formula & symmetry & system & method & remark & result & experiment \\
\hline
Ag2VAsO6 & P-1 & Cd substituting for Ag (3-fold site), 1 in 8 & DFT-PBEsol & - & theoretical maximum bandgap in the neighbourhood of the Fermi energy 1.108 eV; theoretical electronic gap between occupied and empty levels 0.000 eV & - \\
1T-tantalum disulphide & P-3m1 & I-on-S substitution, 25% I & r2SCAN+rVV10 & - & DOS near EF (about ±0.4 eV) 0.514 states/eV per atom & - \\
orthorhombic AgCu2Al & Pmmn & - & r2SCAN+rVV10 & - & mean atomic volume 13.4 Å³ per atom & - \\
ytterbium trialuminide & - & (311)-cut slab, about 8 Å thick & MS-PBEl & - & work function φ 3.40 eV & - \\
hexagonal indium mononitride & - & Cr-on-In substitution, 1 in 24 & HSE12 & doubtful: the moment doesn't fit the electron count, so bands are partly filled on this k-mesh & theoretical maximum bandgap in the neighbourhood of the Fermi energy 1.201 eV; theoretical electronic gap between occupied and empty levels 0.000 eV; net spin magnetic moment per cell 2 μB; largest local magnetic moment (spin contribution) 1.910 μB & undoped InN (P63mc): band gap = 0.7 eV (photoluminescence) \\
tetragonal Y5RhAu4 & P4/mmm & - & DFT-PBEsol & - & DOS near EF (about ±0.2 eV) 0.644 states/eV per atom & - \\
Ba2P7Br & P21/m & - & hybrid DFT (HSE06) & - & unit cell dimension a 6.351 angstrom; lattice constant b 6.932 angstrom; lattice constant c 11.97 angstrom & - \\
tetragonal Mg2Sc2Au3Zn & P-4m2 & In-on-Mg substitution, 1 in 8 & SevenNet-l3i5 (machine-learned potential) & - & substitutional energy 0.26 eV & - \\